First-principles data

1. trigonal Ga3Al3As3Sb2P (space group P31m): DFT-r2SCAN E_f -0.43 eV atom⁻¹
2. rhombohedral magnesium zirconium oxide (MgZrO3) (space group R-3): MACE-MPA-0 (machine-learned potential) G_H 68.79 GPa, Hill-averaged Young's modulus 177.2 GPa, single-crystal elastic constant C11 262.5 GPa, single-crystal elastic constant C12 116.9 GPa, single-crystal elastic constant C13 76.57 GPa, single-crystal elastic constant C33 208.4 GPa
3. MgCd2SeTe2 (space group P3m1), (11-20) surface, 4.5 Å film: HSE06@PBE theoretical min. direct gap 3.031 eV
4. rhombohedral intermetallic NiCu2Al (11-20) (space group R-3m), thickness t = 5.2 Å: DFT-r2SCAN workfunction 4.27 eV
5. 2H-SnS2 (space group P-3m1), two-dimensional (2D) nanosheet, 1-layer-thick film: PBEsol+D3(BJ) theoretical min. direct gap 1.768 eV [experimental value: bulk SnS2 (CdI2 type, P-3m1): smallest direct gap = 2.88 eV (single crystal, forbidden direct transitions, optical absorption)]
6. trigonal Ga2AlPAs2 (space group P3m1), neutral antisite Ga on the As sublattice (GaAs) (next to 4 Ga), 24-atom supercell: DFT-PBEsol theoretical HOMO-LUMO energy gap ΔE_HL 0.000 eV
7. trigonal hafnium oxide (HfO2) (space group P-3m1), two-dimensional (2D) nanosheet, 3L: DFT (LDA) electron affinity χ 3.55 eV [experimental value: HfO2 (phase not stated): electron affinity = 2.7 eV]
8. cubic Pd (111) (space group Fm-3m), thickness t = 13.4 Å: PW91 (remark: doubtful: it includes the strain energy of another functional's geometry) surface formation energy 1.23 J m-2 [experimental value: Pd (fcc, Fm-3m): mean surface energy = 2.1 J/m²]
9. trigonal magnesium mercury selenide (MgHgSe2) (space group P3m1), neutral Mg self-interstitial (Mg_i), 36-atom supercell: HSE06@PBE theoretical maximum bandgap in the neighbourhood of the Fermi energy 1.103 eV, theoretical HOMO-LUMO energy gap ΔE_HL 1.103 eV
10. hexagonal vanadium niobium carbide (VNbC2) (space group P-6m2), neutral vacant vanadium site (Va_V), vs. pure elements, 36 atoms/cell: MACE-MPA-0 (machine-learned potential) ΔE_f 4.67 eV
11. tetragonal AuSbS2 (space group P4mm): PBE+D3(BJ) E_f -0.08 eV atom⁻¹
12. FeB-type TiSi (100) (space group Pnma), thickness t = 9.7 Å: DFT-PBE workfunction 2.98 eV
13. tetragonal magnesium lead oxide (MgPbO2) (space group P4mm), neutral vacant Mg site (VMg) (site 3 of 3), 24-atom supercell: TPSS theoretical maximum bandgap in the neighbourhood of the Fermi energy 1.378 eV, theoretical HOMO-LUMO energy gap ΔE_HL 0.000 eV
14. orthorhombic platinum palladium silicide (PtPd5Si3) (space group Amm2): DFT-r2SCAN unit-cell parameter a 3.559 angstrom, lattice constant b 11.09 angstrom, unit-cell parameter c 6.486 angstrom
15. rhombohedral silver niobium oxide (Ag2Nb4O11) (space group R3c), Cl atom occupying an O lattice site (ClO) (site 5 of 5), 1/22 substitution: r2SCAN+rVV10 cell spin magnetic moment 1 μ_B, maximum atom-resolved spin moment 0.238 μ_B
16. ZrPtS4 (space group Imma): PET-MAD-S 1.6 (machine-learned potential) volume 21.8 Å³/atom
17. monoclinic vanadium tantalum molybdenum carbide (V2TaMoC4) (space group C2/m): DFT-PBEsol E_f -0.41 eV atom⁻¹
18. beta-Si3N4 (space group P63/m), O substituting for N (site 2 of 2), 1 in 16: DFT-PBE substitution energy 1.15 eV
19. monoclinic Pt2Pd2Te7S (space group Cm), close dopant pair: DFT-r2SCAN DOS within ~0.4 eV of E_F 0.400 states/eV per atom
20. CuPt-ordered InGaSb2 (11-20), thickness t = 6.8 Å: DFT-PBE mean NN distance 2.735 angstrom, slab thickness d between the centres of the outermost atoms 5.247 angstrom, smallest interatomic separation 2.674 angstrom
21. gallium aluminum oxide (GaAlO3), (100) surface slab, ca. 12 Å thick, in the ordered crystal's own setting, outermost Al sites occupied by Sc: DFT-PBEsol mean NN distance 1.855 angstrom, thickness excluding van der Waals radii 10.22 angstrom, d_NN between a substituted site and the rest of the film 2.014 angstrom
22. tetragonal LiInO2: HSE06@PBE theoretical energy gap 3.32 eV [experimental value: band gap = 4.0 eV (tetragonal, powder, UV-vis diffuse reflectance)]
23. Co3Pt2Al (space group P2/m), Zn substituting for Pt (site 1 of 3), 25% Zn: WC DOS within ~0.4 eV of E_F 1.173 states/eV per atom, spin polarization near E_F -63.68 %, cell spin magnetic moment 8.941 μ_B, maximum atom-resolved spin moment 1.454 μ_B
24. HgAl2Se4 (space group C2), Sn substituting for Al (site 2 of 2), under +3% of biaxial strain in the (110) plane, 10% Sn: DFT-PBE (remark: doubtful) cell spin magnetic moment 0.906 μ_B, maximum atom-resolved spin moment 0.144 μ_B
25. hexagonal titanium palladium germanide (TiPdGe) (space group P-62m), Sb atom occupying a Ge lattice site (SbGe) (next to 6 Pd and 3 Ti), 1/9 substitution: DFT-PBEsol DOS within ~0.4 eV of E_F 0.607 states/eV per atom
26. LiCl (space group Immm), S substituting for Cl, under +1.5% of biaxial strain in the (110) plane, 1 in 27: DFT-PBEsol unit-cell parameter a 3.548 angstrom, lattice constant b 3.632 angstrom, unit-cell parameter c 5.137 angstrom, avg. dopant–NN distance (6 neighbors) 2.561 angstrom, relative change in volume per atom -0.392 %
27. orthorhombic zirconium titanium carbide (ZrTiC2) (space group Pmmn), (010) surface, thickness t = 6.8 Å: DFT-r2SCAN workfunction 4.04 eV
28. rhombohedral aluminum oxide (Al2O3) (space group R3m), neutral vacant O site (VO) (site 1 of 3), Al-rich limit, 35-atom supercell: DFT-r2SCAN ΔE_f 0.83 eV
29. monoclinic Ge2SiC3 (space group Cm): DFT-PBE G_H 135.4 GPa, Hill-averaged Young's modulus 322.0 GPa, VRH Poisson's ratio 0.189, empirical-model Hv 20.45 GPa, aggregate compressional wave velocity V_P 8.525 km s⁻¹, isotropic aggregate V_S 5.280 km s⁻¹
30. monoclinic intermetallic Ru3Co4 (100) (space group C2/m), thickness t = 8.2 Å: DFT (LDA) DOS within ~0.2 eV of E_F 1.646 states/eV per atom
31. rhombohedral SiC (space group R3m), neutral antisite Si on the C sublattice (SiC), +2% biaxial strain in the (111) plane, 54-atom supercell: DFT-PBEsol average outward breathing displacement of the defect's nearest neighbours 0.255 angstrom, largest displacement magnitude among host-lattice atoms 0.270 angstrom
32. rhombohedral LuTlAsCl (space group R3m), two-dimensional (2D) nanosheet, 1-layer-thick film: PBEsol+D3(BJ) (remark: doubtful: it includes the strain energy of another functional's geometry) E_f -1.08 eV atom⁻¹